| compound | symmetry | theory | calculated energy band gap [eV] | experimental value |
|---|---|---|---|---|
| Cs2LiYF6 | Fm-3m | DD-r2SCANH with spin-orbit coupling | 12.60 | - |
| tetragonal ScCu5S4 | P-42m, no. 111 | r2SCAN | 1.04 | - |
| GaTa4Te4S4 | F-43m | PBE | 0.00 | - |
| monoclinic Bi3AgS5 | C2/m, no. 12 | r2SCAN+D4 | 0.73 | band gap = 0.6 eV (polycrystal, 295 K, diffuse reflectance absorption edge) |
| Ca2MnWO6 | P21/c | HSE06 | 3.15 | - |
| cubic Mn3GeN | Pm-3m, no. 221 | r2SCAN | 0.00 | - |
| rhombohedral PdGeI6 | R-3, no. 148 | HSE06 | 0.30 | - |
| cubic InCuK2Cl6 | Fm-3m, no. 225 | HSE06 | 1.26 | - |
| trigonal Ta2S4I | P3m1, no. 156 | r2SCAN+rVV10 | 0.00 | - |
| orthorhombic Cd2OsY2La4 | Immm, no. 71 | r2SCAN | 0.00 | - |
| chalcopyrite TlAgSe2 | I-42d | HSE06 | 0.00 | TlAgSe2 (phase not stated): band gap = 0.7 eV |
| Sc2Nb3Si4 | P21/c | r2SCAN | 0.00 | - |